First-principles data

| Crystal | Space group | System | Theory | Remark | Result | experiment |
|---|---|---|---|---|---|---|
| ZrSnS4 | P3m1 | +3% shear strain between [1-100] and [0001] | PBE+D3(BJ) | - | strain energy 0.537 meV per atom; shearing stress 0.248 GPa | - |
| InMgBiH6 | P3m1 | - | WC | doubtful: the gap is so narrow that the bands may be crossed or inverted | theoretical direct gap Eg,dir 0.652 eV | - |
| RuCoSn8 | I-4c2 | - | PBEsol | - | atomic volume 22 Å³/atom | - |
| Cd4MnTe5 | Imm2 | - | PBE | - | total magnetic moment per atom 0.5 μ_B/atom | - |
| Mo2Se3Te | P3m1 | uniaxial strain ∥ [0001]: +1.5% | PBE+D3(BJ) | doubtful | ε(0) 16 | - |
| VReS3Te | P3m1 | lattice fixed to that of WReS3Te | PBE+D3(BJ) | - | DOS near EF (about ±0.2 eV) 0.704 states/eV per atom; DOS spin polarization near EF -27.60 %; highest spin moment of any atom 0.607 μ_B | - |
| MnSiS3 | - | ultrathin sheet | LDA | - | total magnetic moment per atom 0.5 μ_B/atom | - |
| Ge2SSe | R-3m | - | optB88-vdW | - | C33 100.4 GPa; C44 58.54 GPa; Poisson's ratio (Hill) 0.200; polycrystalline P-wave velocity 4.947 km s⁻¹; transverse sound velocity vt of the polycrystalline aggregate 3.030 km s⁻¹; θD from elastic constants 354.5 K | - |
| CuPt-ordered Ga2PAs | R3m | - | WC | doubtful: it includes the strain energy of another functional's geometry | energy difference ΔE with respect to the P-4m2 ordered configuration 1.477 meV per atom | - |
| NbRe | Cmmm | - | BLYP | without LO-TO splitting | top zone-centre optical mode 214 1/cm | - |
| Ga6P4SbAs | Cm | - | PBEsol | without LO-TO splitting | top zone-centre optical mode 372 1/cm | - |
| Mo2SSe3 | P-3m1 | (0001)-plane biaxial strain: +1.5% | GFN1-xTB (tight binding) | doubtful: it relaxed to a cell whose proportions differ from the given one's by over 8% | atomic volume 20 Å³/atom | - |
| Si5C4Ge | I-4m2 | - | MACE-MPA-0 (machine-learned potential) | - | atomic volume 12 Å³/atom | - |
| AsAlNSb | R3m | - | PBEsol | - | density ρ 4.889 g cm⁻³; mean NN distance 2.163 angstrom; lattice parameter a 4.028 angstrom; cell length c 17.24 angstrom; average distance from the As site to its 3 nearest neighbors 2.330 angstrom | - |
| CuGaO2 | Cmc21 | under 2.5 GPa pressure | PBEsol | doubtful | DOS near EF (about ±0.2 eV) 0.094 states/eV per atom | - |
| B2 FeAl | - | (001)-plane biaxial strain: +1.2% | MEAM (force field) | without LO-TO splitting | top zone-centre optical mode 235 1/cm | - |
| B2 AgLa | - | - | PBEsol | - | DOS near EF (about ±0.2 eV) 1.072 states/eV per atom; mean Fermi velocity ⟨vF⟩ 4.670 10⁵ m/s; G_VRH 17.62 GPa; Young's modulus (Voigt–Reuss–Hill average) 48.55 GPa; transverse sound velocity vt of the polycrystalline aggregate 1.501 km s⁻¹; θD from elastic constants 169.8 K | Debye temperature 125 K (cubic, calorimetric) |
| Sr2MnVO6 | Fm-3m | - | TPSS | doubtful | total magnetic moment per atom 0.2 μ_B/atom | - |
| GeSc2SeTe3 | Imm2 | under 1.5 GPa pressure | PET-OMAD-S (machine-learned potential) | - | atomic volume 26 Å³/atom | - |
| MgZnO2 | P3m1 | (10-10)-plane biaxial strain: -2% | PBEsol | - | minimum optical phonon frequency ω_min at the Γ point (imaginary modes negative) 78.72 1/cm; direction-averaged optical dielectric constant 4.103; static refractive index n(0) averaged over directions 2.026 | - |
| VSnSe4 | P2/m | - | PBE+D3(BJ) | - | DOS near EF (about ±0.2 eV) 0.559 states/eV per atom; DOS spin polarization near EF 45.74 %; highest spin moment of any atom 0.888 μ_B | - |
| CoFe3 | P4/mmm | - | PBE | doubtful | mean Fermi velocity ⟨vF⟩ 3.751 10⁵ m/s; DOS spin polarization near EF -20.39 % | - |
| Ca2ZrHfO6 | Fm-3m | - | MACE-MPA-0 (machine-learned potential) | - | atomic volume 14 Å³/atom | - |
| MoIr | R-3m | (0001)-plane biaxial strain: +4.5% | PBEsol | - | atomic volume 16 Å³/atom | unstrained MoIr (Pmma): volume 14.64 Å³/atom (diffraction) |
| BiInGa2O6 | R3 | shear strain of +2.4% between the [1-100] and [0001] directions | PBE | - | conduction-band effective mass 0.63 m_0 | - |
| ZnCl2 | I-42d | - | HSE06@PBE | - | theoretical direct gap Eg,dir 5.567 eV | - |
| In3GaN4 | Pm-3m | - | PBEsol | - | theoretical bandgap energy 0.0 eV | - |
| HfTiO4 | Pc | (001)-plane biaxial strain: -2.4% | PBEsol | - | lattice parameter a 4.814 angstrom; b 4.827 angstrom; cell length c 5.423 angstrom; density ρ 7.687 g cm⁻³; mean NN distance 1.891 angstrom; minimum distance from Hf to its nearest neighbors 2.017 angstrom | unstrained HfTiO4 (Pbcn): density 7.21 g/cm³ |
| SbTaO4 | I-4m2 | - | SevenNet-0 (machine-learned potential) | without LO-TO splitting | top zone-centre optical mode 570 1/cm | - |
| RbF | F-43m | - | MACE-MPA-0 (machine-learned potential) | - | incompressibility 18 GPa | RbF (Fm-3m): bulk modulus 26.7 GPa (ultrasonic) |
| SnGeSe2 | - | ultrathin sheet, uniaxially strained in-plane by +1.6%, normal to a shortest lattice vector | PBEsol | without LO-TO splitting | top zone-centre optical mode 224 1/cm | - |
| wurtzite BP | - | (0001)-plane biaxial strain: +0.5% | PBE | without LO-TO splitting | top zone-centre optical mode 788 1/cm | unstrained BP (zinc blende, F-43m): highest zone-centre phonon 794 cm⁻¹ (300 K, Raman scattering) |